Computed values

PBEsol run on B6 Ba2 Cd1 O12 (space group No. 148) finished: V/N = 12.1 Å3/atom
PBEsol run on Co2 Ni1 Si6 (space group No. 139) finished: V/N = 12.6 Å3/atom
PET-OMAD-S (machine-learned potential) run on Hf1 P1 Pd1 Si1 (space group No. 129) finished: V/N = 15.5 Å3/atom
PET-OMat-S (machine-learned potential) run on SiSn (space group R-3m) finished: V/N = 27.6 Å3/atom
PBE run on tetragonal BTO (space group No. 99) finished: V/N = 13.4 Å3/atom; vs experiment: volume 12.86 Å³/atom (diffraction)
revPBE run on Al1 In1 O3 (space group No. 221), at 4 gigapascals finished: V/N = 10.2 Å3/atom
r2SCAN run on WLi (space group Pmma) finished: V/N = 16.1 Å3/atom
MACE-MPA-0 (machine-learned potential) run on double perovskite strontium copper tellurate finished: V/N = 13.1 Å3/atom; vs experiment: volume 12.49 Å³/atom (diffraction)
r2SCAN run on Cd1 Pt2 Sr2 (space group No. 71) finished: V/N = 25.0 Å3/atom; vs experiment: volume 24.86 Å³/atom (293 K, diffraction)
PET-OMat-S (machine-learned potential) run on Si4 Ti1 V1 (space group No. 22) finished: V/N = 13.5 Å3/atom
SevenNet-0+D3(BJ) (machine-learned potential) run on Ba3 O9 Sn1 Ti2 (space group No. 35) finished: V/N = 13.6 Å3/atom
rev-vdW-DF2 run on orthorhombic perovskite rubidium niobate, uniaxial [001] strain of -1.2% finished: V/N = 13.9 Å3/atom; vs experiment: unstrained RbNbO3 (Amm2): volume 13.63 Å³/atom (300 K, diffraction)